First-principles data

[DFT-PBEsol] hexagonal TaMoN2 (P-6m2): density of states N(E) averaged over approximately EF ± 0.2 eV = 0.443 states/eV per atom, average electron speed at the Fermi level = 4.896 10⁵ m/s, arithmetic mean of the Voigt and Reuss shear moduli = 200.1 GPa, E_Hill = 507.5 GPa, second-order elastic constant C11 = 638.9 GPa, second-order elastic constant C12 = 190.1 GPa
[DFT-PBE] zinc-blende InP (F-43m), +1.5% uniaxial strain along [001]: volume = 27 A^3/atom [measured: unstrained InP (F-43m): volume 25.41 Å³/atom (diffraction)]
[DFT (LDA)] Sc3GaN4 (R-3m): calculated smallest direct gap = 1.459 eV
[DFT-PBEsol] β-PdCu, uniaxial strain ∥ [110]: -2% (remark: without LO-TO splitting): highest optical phonon frequency at Γ = 231 1/cm
[DFT-PBEsol] stishovite (SiO2): arithmetic mean of the Voigt and Reuss shear moduli = 211.3 GPa, E_Hill = 511.4 GPa, second-order elastic constant C11 = 424.8 GPa, second-order elastic constant C12 = 199.9 GPa, second-order elastic constant C13 = 184.4 GPa, second-order elastic constant C33 = 716.3 GPa [measured: shear modulus 220 GPa (stishovite, 298 K, Voigt-Reuss-Hill average), Young's modulus 536.2 GPa (single crystal, Hill average of measured single-crystal constants), C11 453 GPa (stishovite (rutile structure), 298 K), C12 211 GPa (stishovite (rutile structure), 298 K), C13 203 GPa (stishovite (rutile structure), 298 K), C33 776 GPa (stishovite (rutile structure), 298 K)]
[DFT (r2SCAN)] trigonal NbVC (P3m1): in-plane ρλ product = 26.05 10⁻¹⁶ Ω m², ρ × λ parallel to the c axis = 21.95 10⁻¹⁶ Ω m²
[DFT (r2SCAN)] fcc Al: density of states N(E) averaged over approximately EF ± 0.2 eV = 0.357 states/eV per atom, average electron speed at the Fermi level = 15.30 10⁵ m/s, ħω_p (directional average) = 12.34 eV, product of resistivity and electron mean free path, averaged over directions = 5.353 10⁻¹⁶ Ω m² [measured: plasma energy 14.98 eV, product of resistivity and mean free path 7.6 10⁻¹⁶ Ω m² (single crystal, by Fuchs' model, residual resistivity against thickness)]
[DFT (LDA)] ScInAlN3 (P3m1): me* = 0.53 m_0
[DFT-PBE] C15 ZrZn2 (Fd-3m): density of states N(E) averaged over approximately EF ± 0.2 eV = 1.277 states/eV per atom
[GW (G₀W₀@LDA)] zincblende AlP, +0.8% (110) biaxial strain: calculated Eg = 2.3 eV [measured: unstrained AlP (zincblende, F-43m): band gap 2.45 eV (298 K, indirect)]
[DFT (LDA)] cubic Sc3PbS4 (Pm-3m): bulk modulus B = 97 GPa
[DFT-PBEsol] hexagonal close-packed Re, at 6 GPa: relative volume change = -1.437 %
[LAK] B1 PbS, at 2 GPa: volume = 27 A^3/atom [measured: PbS (Fm-3m) at ambient pressure: volume 26.15 Å³/atom (diffraction)]
[DFT-PBEsol] tetragonal CdPbS2 (P-4m2), lattice fixed to that of CdHgS2: me* = 0.44 m_0
[HSEsol] cubic AlSb (F-43m), at 4 GPa: calculated smallest direct gap = 2.875 eV [measured: AlSb (zincblende, F-43m) at ambient pressure: smallest direct gap 2.3 eV (295 K, critical point E0, electroreflectance)]
[DFT-PBE] hexagonal SrGa2 (P6/mmm): formation enthalpy = -0.5 eV/atom
[DFT-PBEsol] CsCl-type LuAu: density of states N(E) averaged over approximately EF ± 0.2 eV = 0.481 states/eV per atom, average electron speed at the Fermi level = 7.166 10⁵ m/s, arithmetic mean of the Voigt and Reuss shear moduli = 40.37 GPa, E_Hill = 107.8 GPa, second-order elastic constant C11 = 149.9 GPa, second-order elastic constant C12 = 88.14 GPa
[DFT-PBEsol] trigonal Pt2Al3 (P-3m1), uniaxial strain ∥ [0001]: +1%: mean lateral strain ε_lat = -0.265 %
[PBE+SOC] hexagonal CuPt (P-6m2): calculated Eg = 0.0 eV
[DFT-PBEsol] ilmenite-type MgSiO3: volume = 9 A^3/atom [measured: volume 8.75 Å³/atom (diffraction)]
[DFT-PBEsol] cubic W (Im-3m), +1% (111) biaxial strain: volume = 16 A^3/atom [measured: unstrained W (Im-3m): volume 15.85 Å³/atom (diffraction)]
[DFT-PBEsol] RbBiS2 (R-3m): second-order elastic constant C33 = 68.88 GPa, second-order elastic constant C44 = 26.70 GPa, Poisson's ratio (Hill) = 0.261, polycrystalline P-wave velocity = 3.710 km/s, transverse sound velocity vt of the polycrystalline aggregate = 2.110 km/s, Debye characteristic temperature from elastic data = 229.8 K
[PET-MAD-S 1.6 (machine-learned potential)] tetragonal MgZnO2 (P4/mmm): volume = 10 A^3/atom
[PET-OMAD-S+D3(BJ) (machine-learned potential)] SnCdTe2 (P-4m2): volume = 38 A^3/atom
[PET-MAD-S 1.6 (machine-learned potential)] rhombohedral MgGeN2 (R3m): bulk modulus B = 136 GPa
[EAM (force field)] cubic TaW3 (Pm-3m), lattice fixed to that of TaCo3: lowest optical phonon frequency at Γ (imaginary shown as negative) = 203.3 1/cm
[DFT (r2SCAN)] tetragonal TaWMo (I4mm): in-plane ρλ product = 9.265 10⁻¹⁶ Ω m², ρ × λ parallel to the c axis = 11.41 10⁻¹⁶ Ω m²
[DFT-PBEsol] fluorite-type PtGa2 (Fm-3m), -2% (110) biaxial strain (remark: doubtful): E_strain = 6.956 meV per atom
[DFT-PBEsol] fluorite-type BaF2, uniaxial strain ∥ [110]: -1.5% (remark: doubtful): hole effective mass mh* harmonically averaged over directions = 3.540 m_0
[PBE0] rhombohedral LiScS2 (R-3m): calculated smallest direct gap = 4.379 eV
[PBE0@PBE] rhombohedral GaBAs2 (R3m), +0.8% (0001) biaxial strain: calculated smallest direct gap = 1.656 eV
[DFT-PBE] wurtzite AlN (P6_3mc), uniaxial strain ∥ [11-20]: +3%: volume = 11 A^3/atom [measured: unstrained AlN (P63mc): volume 10.43 Å³/atom (diffraction)]